First-principles data

In2Te (R-3m), at 4 GPa | r2SCAN (remark: without LO-TO splitting) | highest Γ-point phonon frequency 144 1/cm
monoclinic Cu2GeS3 | r2SCAN (remark: without LO-TO splitting) | highest Γ-point phonon frequency 398 1/cm
rhombohedral In3Al2P4Sb (R3m) | PET-MAD-S 1.6 (machine-learned potential) (remark: without LO-TO splitting) | highest Γ-point phonon frequency 421 1/cm
tetragonal ZrCuGa2 (P4/mmm), at 1.5 GPa | HISS (remark: without LO-TO splitting) | highest Γ-point phonon frequency 262 1/cm
tetragonal Cs2CuAuI6 (I4/mmm) | MACE-MPA-0 (machine-learned potential) (remark: without LO-TO splitting) | highest Γ-point phonon frequency 250 1/cm
trigonal CsRb2I3 (P-3m1) | LDA (remark: without LO-TO splitting) | highest Γ-point phonon frequency 104 1/cm
chalcopyrite ZnSiP2 (I-42d), -3% uniaxial strain along [110], other dimensions held | PBEsol (remark: without LO-TO splitting) | highest Γ-point phonon frequency 503 1/cm; vs expt.: unstrained ZnSiP2 (I-42d): highest zone-centre phonon = 494 cm⁻¹ (optical phonon spectroscopy)
yellow HgI2 (Cmc21) | MACE-MPA-0+D3(BJ) (machine-learned potential) (remark: without LO-TO splitting) | highest Γ-point phonon frequency 190 1/cm; vs expt.: HgI2 (red, P42/nmc): highest zone-centre phonon = 144 cm⁻¹ (single crystal, B1g mode; some weaker modes not observed, Raman)
orthorhombic Rb2Pd3Se4 (Fmmm), on the lattice of Cs2Pd3Se4 | r2SCAN (remark: without LO-TO splitting) | highest Γ-point phonon frequency 241 1/cm
tetragonal CaPd3B (P4mm) | PBEsol (remark: without LO-TO splitting) | highest Γ-point phonon frequency 532 1/cm
tetragonal RbKCaH4 (I4mm) | PBEsol (remark: without LO-TO splitting) | highest Γ-point phonon frequency 1217 1/cm
hexagonal Ag2Te (P63/mmc) | r2SCAN (remark: without LO-TO splitting) | highest Γ-point phonon frequency 150 1/cm